DFT results

rhombohedral ZnMg in R-3m, No. 166 by DFT-HSE06 -> volume 19.1 Å³/atom
trigonal Ga₅InN₆ in P3m1, No. 156 by DFT-r2SCAN -> volume 12.0 Å³/atom
cubic Re₃Si in Pm-3n, No. 223 by TM -> volume 14.0 Å³/atom
orthorhombic RuTiCN in Amm2, No. 38 by DFT-r2SCAN -> volume 9.9 Å³/atom
Ca6ZrSe8 in Fm-3m by DFT-r2SCAN -> volume 27.2 Å³/atom
monoclinic AgAl₂O₃Cl in Cm, No. 8 by DFT-HSE06 -> volume 14.9 Å³/atom
NaCl-type GaTe, -1% uniaxial strain along [111] by DFT-PBEsol -> volume 24.3 Å³/atom [experimental value: unstrained GaTe (C2/m): volume = 29.94 Å³/atom (diffraction)]
hexagonal RbLuS₂ in P6₃/mmc, No. 194 by DFT (LDA) -> volume 24.4 Å³/atom [experimental value: RbLuS2 (R-3m): volume = 26.25 Å³/atom (293 K, diffraction)]
rhombohedral Cs₂RbMg₃H₉ in R-3m, No. 166, -1% uniaxial strain along [11-20] by DFT-HSE06 -> volume 16.1 Å³/atom
La2ZnGa in Pmm2 by DFT-r2SCAN -> volume 25.8 Å³/atom
orthorhombic TaNi₅ in Cmmm, No. 65, -0.75% biaxial strain in the (001) plane by DFT-HSE06 -> volume 11.4 Å³/atom
Hf3Pt3Ge2C in I-4m2 by DFT-r2SCAN -> volume 18.3 Å³/atom
trigonal SiC in P3m1, No. 156 by r²SCANh -> volume 10.3 Å³/atom [experimental value: SiC (24-layer polytype, R3m): volume = 10.37 Å³/atom (diffraction)]
monoclinic HfTiSe₃S in C2, No. 5 by r²SCAN+rVV10 -> volume 23.1 Å³/atom
tetragonal LaRu₂GeP in I4mm, No. 107, +1% biaxial strain in the (001) plane by SevenNet-0 (machine-learned potential) -> volume 18.7 Å³/atom
rhombohedral MgCN₂ in R-3m, No. 166, -2% biaxial strain in the (0001) plane by DFT-PBEsol -> volume 10.5 Å³/atom